First-principles data

tetragonal AgMnF₃ (space group I4/mcm), start: HSE06 by G0W0 from HSE06 → E$_{g}$ (G0W0/HSE06) 4.33 eV, spin-conserving E$_{g}$^dir (G0W0/HSE06) 4.39 eV, CBM spin splitting ΔE$_{CBM}$ (G₀W₀/HSE06) 0.00 eV, VBM exchange splitting ΔE$_{ex}$ (G₀W₀/HSE06) 0.00 eV
CrSbO$_{4}$ (space group Cmmm), start: HSE06 by G0W0 from HSE06 → E$_{g}$ (G0W0/HSE06) 3.62 eV, spin-conserving E$_{g}$^dir (G0W0/HSE06) 3.81 eV, CBM spin splitting ΔE$_{CBM}$ (G₀W₀/HSE06) 0.00 eV, VBM exchange splitting ΔE$_{ex}$ (G₀W₀/HSE06) 0.00 eV
ilmenite MnCoO$_{3}$, start: HSE06 by G0W0 from HSE06 → E$_{g}$ (G0W0/HSE06) 2.35 eV, spin-conserving E$_{g}$^dir (G0W0/HSE06) 2.39 eV, CBM spin splitting ΔE$_{CBM}$ (G₀W₀/HSE06) 0.49 eV, VBM exchange splitting ΔE$_{ex}$ (G₀W₀/HSE06) 0.93 eV
Mn$_{2}$YLaO$_{6}$ (space group R3), start: HSE06 by G0W0 from HSE06 → E$_{g}$ (G0W0/HSE06) 0.62 eV, spin-conserving E$_{g}$^dir (G0W0/HSE06) 0.87 eV, CBM spin splitting ΔE$_{CBM}$ (G₀W₀/HSE06) 1.34 eV, VBM exchange splitting ΔE$_{ex}$ (G₀W₀/HSE06) 3.06 eV
Mn$_{2}$Cd$_{3}$O$_{5}$ (space group C2/m), start: HSE06 by G0W0 from HSE06 → E$_{g}$ (G0W0/HSE06) 1.46 eV, spin-conserving E$_{g}$^dir (G0W0/HSE06) 1.63 eV, CBM spin splitting ΔE$_{CBM}$ (G₀W₀/HSE06) 0.00 eV, VBM exchange splitting ΔE$_{ex}$ (G₀W₀/HSE06) 0.00 eV
CrFeO$_{3}$ (space group R$\bar{3}$), start: HSE06 by G0W0 from HSE06 → E$_{g}$ (G0W0/HSE06) 3.05 eV, spin-conserving E$_{g}$^dir (G0W0/HSE06) 3.10 eV, CBM spin splitting ΔE$_{CBM}$ (G₀W₀/HSE06) 2.12 eV, VBM exchange splitting ΔE$_{ex}$ (G₀W₀/HSE06) 1.01 eV; vs measured: CrFeO3 (alloy, R-3c): band gap = 1.67 eV (diffuse reflectance at room temperature)
Fe2ScVO6 (space group R3), start: HSE06 by G0W0 from HSE06 → E$_{g}$ (G0W0/HSE06) 2.18 eV, spin-conserving E$_{g}$^dir (G0W0/HSE06) 2.23 eV, CBM spin splitting ΔE$_{CBM}$ (G₀W₀/HSE06) 1.77 eV, VBM exchange splitting ΔE$_{ex}$ (G₀W₀/HSE06) 1.78 eV
CdNi2O3 (space group P-3m1), start: HSE06 by G0W0 from HSE06 → E$_{g}$ (G0W0/HSE06) 2.90 eV, spin-conserving E$_{g}$^dir (G0W0/HSE06) 2.90 eV, CBM spin splitting ΔE$_{CBM}$ (G₀W₀/HSE06) 0.00 eV, VBM exchange splitting ΔE$_{ex}$ (G₀W₀/HSE06) 0.00 eV